Compound  Symmetry  System  measured  Functional  Remark  Calculated energy gap [eV]
double half-Heusler InNi2Ti2Sb  -  -  -  GW (G0W0 from r2SCAN)  -  0.8
Ag7Pd  Fm-3m  -  -  MS-PBEl  -  0.0
Sr5SSe4  I4/mmm  at 2 GPa  -  rVV10  -  2.0
ordered Ga0.5Al0.5N  P3m1  (10-10) biaxial strain, ε = -2.4%  -  r2SCAN  -  3.5
TbNbSi  P4/nmm  -  -  HSE06  -  0.0
Ga3PSb2  P3m1  +1.5% shear, axes [0001] and [11-20]  -  r2SCAN  -  0.0
In5Li  P4/mmm  -  -  r2SCAN  -  0.0
GeV2S4Se2  P-3m1  -  -  HSE06  doubtful  0.3
ordered Sc0.2In0.6Ga0.2N  R3m  -  -  HSE06  -  1.4
Sn3Se4Te2  C2/m  -  -  HSE06+D3(BJ)  -  0.0
chalcopyrite copper gallium telluride  I-42d  -  band gap = 1.18 eV (chalcopyrite)  PBEsol+D3(BJ)+SOC  doubtful: the gap is so narrow that the bands may be crossed or inverted  0.1
Al6PdCa  P4/mmm  (001) biaxial strain, ε = -0.8%  -  r2SCAN  -  0.0
KGaO2  P63/mmc  -  -  HSE06  -  5.0
Sc2S3 (scandium(III) sulfide)  Fddd  -  band gap = 2.53 eV (powder, diffuse reflection spectroscopy)  HSE06  -  1.9
B5PAsSb3  R3m  -  -  SCAN+rVV10  -  0.7
ordered Sr2.5Ca0.5Ga2As4  C2  -  -  HSE06  -  1.3